DFT results

Q: What does r2SCAN give for tetragonal K2AuH5 in I4mm, #107?
A: The lowest zone-center optical phonon frequency (negative if imaginary) is 89.45 1/cm, the mean electronic dielectric constant ε∞ is 3.102 and the direction-averaged n(0) is 1.761.

Q: What does r2SCAN+SOC give for NbW2Mo9 in Immm (-1.5% biaxial strain in the (010) plane)?
A: The electronic DOS in a window of about ±0.4 eV centered on the Fermi energy is 0.526 states/eV per atom, the total energy per atom referenced to zero strain is 10.86 meV per atom and the average in-plane stress (tensile positive) is -7.394 GPa.

Q: What does r2SCAN give for tetragonal ZrS in P4/nmm, #129 (remark: doubtful)?
A: The mean Fermi speed is 4.747 10⁵ m/s.

Q: What does PET-OMAD-S (machine-learned potential) give for monoclinic Zr4Bi3AsSe4 in Cm, #8?
A: The shear modulus (VRH average) is 31.08 GPa, the VRH Young's modulus is 81.71 GPa, the maximum phonon frequency at Γ (simulation cell) is 224.1 1/cm, the mixing enthalpy with respect to Immm ZrAsSe and Immm ZrBiSe is 5.945 meV per atom, the Voigt-Reuss-Hill Poisson ratio ν_VRH is 0.314 and the longitudinal wave velocity of the polycrystalline aggregate is 3.717 km/s.

Q: What does r2SCAN give for orthorhombic Al2PSb in Pmc21, #26?
A: The lowest zone-center optical phonon frequency (negative if imaginary) is 58.67 1/cm, the direction-averaged lattice contribution to the thermal conductivity at room temperature is 32.11 W/(m·K) and the direction-averaged lattice contribution to the thermal conductivity at room temperature with every element isotopically pure is 32.64 W/(m·K).

Task: estimate the HSE06 result for tetragonal Sc3Pd2Ga in P4/mmm, #123 (remark: doubtful: the average over energy may be far from the value at the Fermi level itself, and can even change the other way).
Answer: electronic DOS in a window of about ±0.2 eV centered on the Fermi energy 0.430 states/eV per atom

Task: estimate the r2SCAN+SOC result for Pt2B in P63/mmc (+1.5% biaxial strain in the (0001) plane).
Answer: electronic DOS in a window of about ±0.2 eV centered on the Fermi energy 0.530 states/eV per atom, total energy per atom referenced to zero strain 5.778 meV per atom and average in-plane stress (tensile positive) 4.720 GPa

Q: What does LDA give for tetragonal MgCdZn2Te4 in I-4, #82?
A: The electron effective mass is 0.09 m_0.

Q: What does HSEsol give for orthorhombic Cs2KMoBr3F3 in Fmm2, #42?
A: The calculated bandgap energy is 3.04 eV.

Task: estimate the WC result for tetragonal LaRh2NiB in P4/mmm, #123.
Answer: electronic DOS in a window of about ±0.4 eV centered on the Fermi energy 0.242 states/eV per atom

Task: estimate the r2SCAN result for tetragonal SnGe2Si5 in P-42m, #111 (-1% uniaxial strain parallel to [001]).
Answer: lattice parameter a 5.653 Å, unit-cell parameter c 5.574 Å, crystallographic density Dx 3.770 g/cm³, nearest-neighbor distance averaged over all atoms 2.409 Å, distance from tin to the closest atom in its first coordination shell 2.532 Å and maximum first-shell Sn–neighbour separation r_max 2.532 Å

Task: estimate the LDA result for orthorhombic Sc3Zr2TiCo6 in Cmmm, #65.
Answer: electronic DOS in a window of about ±0.4 eV centered on the Fermi energy 0.935 states/eV per atom, largest single-site spin moment (m_max) 0.001 μ_B and degree of spin polarisation around EF 8.70 %

Task: estimate the HSE06 result for orthorhombic ZrSbSe in Immm, #71.
Answer: electronic DOS in a window of about ±0.2 eV centered on the Fermi energy 0.143 states/eV per atom

Task: estimate the r2SCAN result for triclinic Ag4TeS7 in P1, #1 (+3.6% biaxial strain in (001), no Poisson relaxation).
Answer: calculated direct gap Eg,dir 1.713 eV

Q: What does r2SCAN give for monoclinic Cd3Zn2STe4 in Cm, #8 (-3.6% biaxial strain in (010), no Poisson relaxation)?
A: The lowest zone-center optical phonon frequency (negative if imaginary) is 25.95 1/cm.

Task: estimate the rSCAN result for tetragonal CaIr2SiP in I4mm, #107.
Answer: cell volume per atom 16.2 Å³ per atom

Task: estimate the r2SCAN+rVV10 result for B2 CoFe (biaxially strained by -1.2% in the (110) plane).
Answer: cell volume per atom 11.1 Å³ per atom
When unstrained CoFe (Pm-3m) is measured, the volume is 11.66 Å³/atom (diffraction).

Q: What does N12 give for rhombohedral Ti3NbC2 in R-3m, #166?
A: The enthalpy of formation is -0.64 eV/atom.

Task: estimate the PBEsol result for monoclinic Fe3Pt6MnNi2 in C2/m, #12 (remark: not the ground state).
Answer: bulk modulus 230 GPa

Task: estimate the LDA result for La2AsTe in R-3m (+1% biaxial strain in the (11-20) plane).
Answer: cell volume per atom 30.5 Å³ per atom

Q: What does HSE06 give for cubic TaMn4Rh in F-43m, #216 (remark: without LO-TO splitting)?
A: The top zone-centre optical mode is 200 1/cm.

Task: estimate the HSEsol result for RuPt in Pmma.
Answer: electronic DOS in a window of about ±0.2 eV centered on the Fermi energy 0.996 states/eV per atom and mean Fermi speed 3.885 10⁵ m/s

Q: What does WC give for rhombohedral Rb2LuGaBr6 in R-3, #148?
A: The electron effective mass is 0.65 m_0.

Q: What does PBEsol give for tetragonal Cu2Sn in P4/nmm, #129?
A: The electron-phonon resistivity at 300 K is 6.0 uOhm cm.